DFT results

With LDA, we obtain for the (100) surface of NbAsP (space group C2/m) (8.0 Å film) a vacuum work function of 4.72 eV.

With LDA, we obtain for a (010)-oriented surface of scandium monogermanide (ScGe) (space group No. 63) (15.2 Å thick film) a vacuum work function of 3.11 eV.

With PBE, we obtain for a sheet of ScAlSTe2 a vacuum work function of 4.89 eV.

With LDA, we obtain for CoNiSi₂(110) surface (space group No. 25) (8.7 Å thick film) a vacuum work function of 5.15 eV.

Calculations on a sheet of 2H-TaS2 (space group P63/mmc) (3 layers) with MS2 yield a vacuum work function of 6.11 eV. As measured, TaS2 (P63/mmc) has a work function of 5.6 eV.

With PBE+D3(BJ), we obtain for a nanosheet of MoReSe₄ (space group No. 8) (2L) a vacuum work function of 4.18 eV.

With WC, we obtain for hcp yttrium(0001) surface (16.7 Å thick film) a vacuum work function of 3.31 eV. As measured, Y (hcp, P63/mmc) has a work function of 3.1 eV (polycrystal).

With PBE, we obtain for a nanosheet of NbSeTe (space group No. 186) (1-layer-thick film) (remark: doubtful) a vacuum work function of 5.22 eV.

Calculations on the (101) surface of gamma-ZrH (space group P42/mmc) (8.2 Å film) with PBE yield a vacuum work function of 3.89 eV.

With PBEsol, we obtain for CuMgS₂(100) surface (space group No. 12) (13.3 Å thick film) a vacuum work function of 5.27 eV.

Calculations on the (010) surface of Ti2CrN3 (space group Immm) (6.3 Å film) with PW91 yield a vacuum work function of 3.24 eV.

Calculations on a thin (110)-oriented layer of BeOs₂Si (ca. 8 Å thick, in the ordered crystal's own setting, outermost Be sites occupied by Ge) with PBE yield a vacuum work function of 4.80 eV.

Calculations on GdPt₃(111) surface (space group No. 221) (11.8 Å thick film) with PBEsol yield a vacuum work function of 4.32 eV.

Calculations on cubic boron arsenide(110) surface (5.1 Å thick film) with r²SCAN+D3(BJ) yield a vacuum work function of 5.67 eV.

With PBE, we obtain for a (100)-oriented surface of white tin (tin) (14.8 Å thick film) a vacuum work function of 4.11 eV. Experiment gives it a work function of 4.4 eV ((100) face).

Calculations on hexagonal close-packed zinc(0001) surface (14.8 Å thick film) with PBE yield a vacuum work function of 4.10 eV. In experiments on the (0001) surface of Zn (P63/mmc), the work function is 4.4 eV (single crystal, (0001) face, photoemission).

With PBEsol, we obtain for the (010) surface of In3GaTe4 (space group P-1) (13.9 Å film) a vacuum work function of 4.07 eV.

Calculations on the (001) surface of Au4Ag (space group Immm) (7.4 Å film) with PBE+D3(BJ) yield a vacuum work function of 5.00 eV.

With PBE, we obtain for WC-type tantalum carbide(11-20) surface (space group No. 187) (9.1 Å thick film) a vacuum work function of 4.15 eV. When TaC (Fm-3m) is measured, the work function is 3.8 eV.

With PW91, we obtain for TaWMo₂(110) surface (space group No. 225) (4.5 Å thick film) a vacuum work function of 4.64 eV.

Calculations on hexagonal vanadium disilicide(0001) surface (8.4 Å thick film) with PBEsol yield a vacuum work function of 4.20 eV. In experiments on VSi2 (P6222), the work function is 3.2 eV (298 K).

With PBEsol, we obtain for ZrTa₄C₅(100) surface (space group No. 12) (13.7 Å thick film) a vacuum work function of 4.46 eV. In the lab, Ta0.8Zr0.2C (alloy) shows a work function of 4.01 eV (polycrystal, 1800 K, effective work function for A = 120 A/cm2/K2, vacuum hot-pressed, thermionic emission).

With PBE, we obtain for a (110) film of ScRu (about 9 Å thick) a vacuum work function of 3.98 eV.

With r2SCAN, we obtain for the (001) surface of C54 TiSi2 (space group Fddd) (6.4 Å film) a vacuum work function of 3.79 eV. As measured, TiSi2 (Fddd) has a work function of 4 eV (approximate mid-value of reported values).

With PBEsol, we obtain for the (110) surface of YAuPb (space group F-43m) (7.1 Å film) a vacuum work function of 4.10 eV.

With PBEsol, we obtain for a (001) film of RuCoSi2 (about 9 Å thick) a vacuum work function of 4.57 eV.

Calculations on a (111)-oriented surface of nickel diarsenide (NiAs₂) (space group No. 225) (13.4 Å thick film) with PW91 yield a vacuum work function of 4.76 eV.

With LDA, we obtain for the (010) surface of CoFe (space group Cmmm) (8.0 Å film) a vacuum work function of 4.71 eV.

Calculations on HfTaN₂(11-20) surface (space group No. 187) (6.1 Å thick film) with PBE yield a vacuum work function of 4.02 eV.

Calculations on a (10-10) film of NiTe (about 14 Å thick) with PBEsol yield a vacuum work function of 4.67 eV.

With PBE, we obtain for In₂Bi(11-20) surface (space group No. 194) (11.0 Å thick film) a vacuum work function of 3.98 eV.

Calculations on Li₂CuAlAs₂(11-20) surface (space group No. 160) (6.2 Å thick film) with PBE yield a vacuum work function of 3.92 eV.